First-principles data

When Sc4AsP3 [Pm-3m] is calculated with DFT-PBEsol, the bulk modulus is 102 GPa. We ran WC on Al2InF9 [P-3m1] and found that its bulk modulus is 103 GPa. We ran SevenNet-l3i5 (machine-learned potential) on KRb2Ti3P3Br6 [P-62m] and found that its bulk modulus is 36 GPa. When RuIr2NiAl4 [Pmmm] is calculated with PET-OMat-S (machine-learned potential), the bulk modulus is 200 GPa. When Sn3SiC4 [P-43m] is calculated with MACE-MPA-0 (machine-learned potential), the bulk modulus is 161 GPa. When ZnNi3TiSiO8 [R3m] is calculated with DFT-PBEsol, the bulk modulus is 203 GPa. When Al3Co [Pm-3m] is calculated with DFT-PBEsol, the bulk modulus is 136 GPa. When Ti3Co2NiSiGe2 [Pm] is calculated with SevenNet-0 (machine-learned potential), the bulk modulus is 165 GPa. When TiWMoReS8 [Pmm2] is calculated with GFN1-xTB (tight binding) (remark: doubtful: it relaxed to a cell whose proportions differ from the given one's by over 8%), the bulk modulus is 54 GPa. When Mo4S7Se [Cm] is calculated with PET-OMat-S+D3(BJ) (machine-learned potential), the bulk modulus is 57 GPa. When chalcopyrite ZnGeP2 is calculated with DFT-PBE, the bulk modulus is 75 GPa. In the lab, it shows a bulk modulus of 79 GPa (energy-dispersive x-ray diffraction in a diamond anvil cell). When MgSiN2 [P3m1] is calculated with DFT-PBE, the bulk modulus is 148 GPa. Experimentally, MgSiN2 (Pna21) has a bulk modulus of 184 GPa (powder). When In3Ga2P3As2 [Cm] is calculated with PET-MAD-S 1.6 (machine-learned potential), the bulk modulus is 64 GPa. When Co2MnWP2 [Pmn21] is calculated with MACE-MPA-0 (machine-learned potential), the bulk modulus is 171 GPa. We ran PET-OMat-S (machine-learned potential) on CdSnAsP [Cc] and found that its bulk modulus is 48 GPa. When Cd2ZnSeTe2 [Imm2] is calculated with PET-OMat-S (machine-learned potential), the bulk modulus is 40 GPa. We ran DFT-PBE on YInAlN3 [Cm] and found that its bulk modulus is 137 GPa. When SnGeSi4O12 [C2] is calculated with rigid-ion Morse (force field), the bulk modulus is 30 GPa. When RhCo [P-6m2] is calculated with DFT-PBE, the bulk modulus is 216 GPa. When Pb2SeS [P4/mmm] is calculated with DFT-PBEsol, the bulk modulus is 54 GPa. We ran SevenNet-0 (machine-learned potential) on In4Ga3PAs6 [R3m] and found that its bulk modulus is 49 GPa. When MgZnO2 [P3m1] is calculated with DFT-PBEsol, the bulk modulus is 131 GPa. When HfNb2TiO8 [Cmm2] is calculated with SevenNet-l3i5 (machine-learned potential), the bulk modulus is 203 GPa. We ran PET-OMat-S (machine-learned potential) on CaAl2PbSi [P3m1] and found that its bulk modulus is 46 GPa.